zinc-blende CdSe (F-43m)
functional: r²SCAN+rVV10
electron effective mass m*: 0.09 mₑ
observed: CdSe (F-43m): electron mass = 0.119 m_e (film, doped, 10.5 nm, 4.2 K, cyclotron resonance)

trigonal ordered In0.5Ga0.5P (#156)
functional: PBE+D3(BJ)
electron effective mass m*: 0.07 mₑ
observed: In0.5Ga0.5P (alloy, F-43m): electron mass = 0.092 m_e (film, optically detected cyclotron resonance)

rhombohedral O3Rh2 (#167), +0.75% (10-10) biaxial strain
functional: PBE
remark: doubtful
electron effective mass m*: 2.42 mₑ

tetragonal GeLi2S4Sr (#121)
functional: LDA
electron effective mass m*: 0.40 mₑ

orthorhombic GeHfO8Sn2 (#47)
functional: r2SCAN
electron effective mass m*: 0.28 mₑ

KCuTiN2 (P-4m2)
functional: RPBE
electron effective mass m*: 0.91 mₑ

LaBiSc2O6 (P4/mmm)
functional: PBE
electron effective mass m*: 0.86 mₑ

AlGa3O6 (Cm), +2% biaxial strain in the (010) plane
functional: PBE
electron effective mass m*: 0.26 mₑ